When Cd$_{2}$MgZnS$_{3}$Te (Pm, monoclinic) is calculated with PBEsol, the mean interatomic distance between zinc and its 4 nearest neighbouring atoms is 2.458 Å and the mean interatomic distance between magnesium and its 4 nearest neighbouring atoms is 2.550 Å.

When the neutral niobium vacancy (VNb) in yttrium niobate (P2$_{1}$, monoclinic) (24-atom supercell, referenced to the pure elements) is calculated with PBE (remark: doubtful: it includes the strain energy of another functional's geometry), the energy of formation is 13.43 eV.

We ran r2SCAN+rVV10 on neutral molybdenum on the hafnium site (MoHf) (site 1 of 2) in Hf$_{3}$MoC$_{4}$ (R$\bar{3}$m, rhombohedral) (cell size N$_{atoms}$ = 32) and found that its density of states within about 0.4 eV of the Fermi energy is 0.247 states/eV per atom.

When ordered PdGe$_{0.25}$Si$_{0.75}$ (Pm, monoclinic) is calculated with LDA, the density of states within about 0.4 eV of the Fermi energy is 0.278 states/eV per atom.

We ran MEAM (force field) on the NiPt(11$\bar{2}$0) surface (R$\bar{3}$m, rhombohedral) (t$_{film}$ = 6.7 Å) and found that its surface energy per unit area is 2.08 J m⁻².

When the Fe$_{2}$CoAu(110) surface (Pmmm, orthorhombic) (t$_{film}$ = 6.5 Å) is calculated with LDA, the net magnetic moment μ is 1.88 μ_B/atom.

We ran PBE on the neutral arsenic vacancy (VAs) (site 1 of 3) in Ga$_{6}$PAs$_{3}$Sb$_{2}$ (P3m1, trigonal) (36-atom supercell, referenced to the pure elements) and found that its energy of formation is 2.17 eV.

When a freestanding sheet of SnCuO$_{2}$ (P4mm, tetragonal) (number of layers: 4) is calculated with r2SCAN+D3(BJ)-ATM, the cleaving energy is 0.27 J m⁻².

When the rock-salt hafnium carbide(001) surface (Fm$\bar{3}$m, cubic) (t$_{film}$ = 20.9 Å) is calculated with LDA (remark: doubtful: it includes the strain energy of another functional's geometry), the surface energy per unit area is 2.12 J m⁻². Experimentally, HfC (phase not stated) has a mean surface energy of 2.13 J/m² (1723 K, multiphase equilibrium).

We ran r²SCAN on the neutral gallium vacancy (VGa) in Li$_{3}$Ga$_{2}$ (R$\bar{3}$m, rhombohedral) (Ga-rich environment, 35 atoms per supercell) (remark: doubtful: it includes the strain energy of another functional's geometry) and found that its energy of formation is 1.39 eV.

When Mg substituting for Sc (site 2 of 2) in Sc2Au2SnGe (P-4m2) (1 in 8) is calculated with r2SCAN+rVV10 (remark: doubtful: it includes the strain energy of another functional's geometry), the ΔE$_{sub}$ is 1.46 eV.

We ran PET-MAD-S 1.6 (machine-learned potential) on the WMoC(100) surface (I$\bar{4}$m2, tetragonal) (t$_{film}$ = 8.6 Å) and found that its surface energy per unit area is 2.37 J m⁻².

When the ordered W$_{0.5}$Mo$_{0.5}$(010) surface (Cmmm, orthorhombic) (t$_{film}$ = 6.7 Å) is calculated with PBEsol, the density of states within about 0.2 eV of the Fermi energy is 0.835 states/eV per atom.

We ran HSE06+D3(BJ) on the Ga$_{3}$As$_{2}$Sb(010) surface (Imm2, orthorhombic) (t$_{film}$ = 6.3 Å) and found that its calculated E$_{g}$ is 0.60 eV.

We ran PBE on GeHf$_{3}$Sn$_{2}$N$_{8}$ (Pm, monoclinic) and found that its ρ is 7.156 g cm⁻³, its mean distance to the closest neighbouring atom is 2.007 Å, its cell parameter a is 8.255 Å, its lattice constant b is 3.449 Å, its unit-cell edge length c is 8.813 Å and its β (conventional cell) is 117.7 °.

When a neutral Ti-on-W antisite in Ti3WC2 (Ima2) (24-atom cell, from the pure elements) is calculated with r²SCAN, the energy of formation is -1.01 eV.

We ran SevenNet-0 (machine-learned potential) on the neutral vacancy (VGe) in germanium (I4$_{1}$/amd, tetragonal) (+1% biaxial (001) strain, 32-atom supercell, elemental reference states) and found that its energy of formation is 0.97 eV. In experiments on Ge (diamond cubic, Fd-3m), the vacancy formation energy is 2 eV (approximate, charged vacancies, quenching).

When rock-salt strontium oxide is calculated with PBEsol, the volume is 16.9 A^3/atom. In the lab, it shows a volume of 17.19 Å³/atom (298 K, diffraction).

When niobium at the vanadium position (Nb$_{V}$) in HfVS$_{4}$ (P$\bar{3}$m1, trigonal) (1/4 substitution) is calculated with rev-vdW-DF2, the cell parameter a is 3.473 Å, the unit-cell edge length c is 11.45 Å, the ⟨d$_{NN}$⟩ (dopant site, 6-fold coordination) is 2.476 Å and the lattice volume change on a per-atom basis is 1.901 %.

We ran PBE+D3(BJ) on arsenic at the sulfur position (AsS) in TaWS$_{2}$Se$_{2}$ (P$\bar{6}$m2, hexagonal) (x_As = 12.5%) and found that its cell parameter a is 3.295 Å, its unit-cell edge length c is 12.34 Å, its ⟨d$_{NN}$⟩ (dopant site, 3-fold coordination) is 2.597 Å and its lattice volume change on a per-atom basis is 0.321 %.

We ran optB88-vdW on the cobalt(111) surface (Fm$\bar{3}$m, cubic) (t$_{film}$ = 8.1 Å) and found that its net magnetic moment μ is 1.66 μ_B/atom.

When Y$_{2}$Lu$_{2}$O$_{3}$S$_{3}$ (Pm, monoclinic) is calculated with r²SCAN (remark: doubtful: it includes the strain energy of another functional's geometry), the E$_{f}$ is -3.07 eV/atom.

We ran r²SCAN on the potassium telluride(111) surface (Fm$\bar{3}$m, cubic) (t$_{film}$ = 4.8 Å) and found that its valence band maximum below the vacuum level is 3.52 eV.

We ran PBE+D3(BJ) on a freestanding sheet of ordered In$_{0.5}$Ga$_{0.5}$S (R3m, rhombohedral) (number of layers: 2) (remark: doubtful) and found that its valence band maximum below the vacuum level is 6.32 eV.

When the neutral molybdenum vacancy (VMo) (site 2 of 2) in molybdenum mononitride (P6$_{3}$/mmc, hexagonal) (Mo-rich environment, 32 atoms per supercell) is calculated with PBE (remark: doubtful: it includes the strain energy of another functional's geometry), the energy of formation is -0.36 eV.

We ran PBEsol on Mn substituting for V in VWN2 (Imm2) (1 in 8) and found that its ΔE$_{sub}$ is 1.76 eV.

We ran PBE+D3(BJ) on indium at the silicon position (InSi) (site 2 of 2) in ordered Si$_{2.5}$Ge$_{0.5}$N$_{4}$ (I$\bar{4}$, tetragonal) (x_In = 10%) and found that its total spin magnetic moment of the cell is 0.999 μB and its highest spin moment of any atom is 0.082 μB.

When SnGe$_{3}$SSe$_{3}$ (Pm, monoclinic) is calculated with rVV10, the cell parameter a is 4.529 Å, the lattice constant b is 3.966 Å, the unit-cell edge length c is 11.24 Å, the ρ is 4.981 g cm⁻³, the mean distance to the closest neighbouring atom is 2.598 Å and the mean interatomic distance between sulfur and its 3 nearest neighbouring atoms is 2.524 Å.

When WHf2MoSe8 (Pmm2) is calculated with SCAN, the density of states within about 0.4 eV of the Fermi energy is 0.463 states/eV per atom.

When the neutral arsenic vacancy (VAs) (site 1 of 2) in ordered GaAs$_{0.75}$Sb$_{0.25}$ (Amm2, orthorhombic) (cell size N$_{atoms}$ = 32) is calculated with optB88-vdW, the calculated energy separation between the highest filled and lowest empty states is 0.000 eV.

When a sheet of HfPt3S3Se5 (Pm) (1 layer) is calculated with HSE06, the calculated E$_{g}$ is 1.43 eV.

When the neutral molybdenum vacancy (VMo) (site 1 of 2) in MoSiC$_{2}$ (P3m1, trigonal) (cell size N$_{atoms}$ = 32) is calculated with rev-vdW-DF2, the density of states within about 0.4 eV of the Fermi energy is 0.433 states/eV per atom.